Calculations on copper germanium telluride (space group Cm) with GGA-PBEsol yield a theoretical bandgap of 0.00 eV.
In experiments on unstrained CuBS2 (I-42d), the band gap is 3.61 eV (powder, UV-Vis diffuse reflectance). Calculations on chalcopyrite CuBS2 (+3% biaxial strain in the (110) plane) with evGW0@r²SCAN yield a theoretical minimum direct band gap of 2.586 eV.